Computed values

formula & symmetry & case & lab value & functional & remark & result \\
\hline
YInScAlO$_{6}$ & R3, rhombohedral & - & - & MACE-MPA-0 (machine-learned potential) & - & shear modulus (Hill average) 76.59 GPa; Young's modulus (Hill average) 197.4 GPa; elastic constant C11 300.8 GPa; elastic constant C12 142.3 GPa; elastic constant C13 85.36 GPa; elastic constant C33 211.8 GPa \\
TiW2CN2 & P-6m2 & Mo substituting for W, 1 in 8 & - & r2SCAN+rVV10 & - & substitution energy -0.04 eV \\
YNiSb & F$\bar{4}$3m, cubic & - & volume 20.96 Å³/atom (diffraction) & r2SCAN+rVV10 & - & volume 20.9 Å³/atom \\
In6PSb5 & P-3m1 & - & - & SCAN & - & density of states within about 0.4 eV of the Fermi level 0.518 states/eV per atom \\
LaTaO$_{4}$ & C2/c, monoclinic & neutral La vacancy, 24-atom supercell, elemental reference states & - & vdW-DF-C09 & doubtful: it includes the strain energy of another functional's geometry & formation energy 14.76 eV \\
β-GaS & P63/mmc & sheet, 3 layers & bulk GaS (hexagonal, P63/mmc): smallest direct gap 3.05 eV & HSE06@PBE & - & calculated smallest direct gap 2.826 eV \\
Al$_{4}$SnO$_{8}$ & C2/m, monoclinic & neutral Al vacancy (4-fold site), 26-atom supercell, elemental reference states & - & PBEsol & - & formation energy 12.40 eV \\
thenardite (Na$_{2}$SO$_{4}$) & - & (001) facet, 9.4 Å thick layer & - & MACE-MPA-0 (machine-learned potential) & - & surface energy 0.34 J/m2 \\
Ga3Al3As4P2 & P1 & - & - & GFN1-xTB (tight binding) & - & shear modulus (Hill average) 32.16 GPa; Young's modulus (Hill average) 82.66 GPa; highest zone-centre vibration of the computed cell 397.4 cm⁻¹; energy of mixing from GaAlAs2 and GaAlP2 in the Cm structure -22.11 meV/atom; Poisson's ratio (Hill average) 0.285; Vickers hardness (empirical estimate) 4.856 GPa \\
CoCu3 & Pm-3m & (111) surface, 8.2 Å film & - & PBEsol & - & surface energy 1.82 J/m2 \\
Sn$_{4}$SSe$_{2}$Te & Pm, monoclinic & sheet, 1L & - & HSE06@PBE & - & calculated band gap 1.01 eV \\
(010) monoclinic Ga$_{2}$S$_{3}$ surface & Cc, monoclinic & 6.4 Å thick layer & - & LDA & - & electron affinity 4.16 eV \\
defect chalcopyrite CdAl2Te4 & I-4 & Sb substituting for Cd, 1 in 5 & - & LDA & - & net spin moment of the cell 0.976 μB; largest spin moment on one atom 0.173 μB \\
Ti$_{2}$SnO$_{6}$ & C222, orthorhombic & - & - & HSE06 & doubtful: it includes the strain energy of another functional's geometry & energy of mixing from TiO2 and SnO2 in the P6222 structure -16.39 meV/atom \\
K2ZrWO6 & P4/mmm & - & - & PBEsol & - & lattice constant a 4.024 Å; lattice constant c 8.158 Å \\
beta-PbO & - & Al at the Pb position, 1/16 substitution & - & rVV10 & - & substitution energy -2.09 eV \\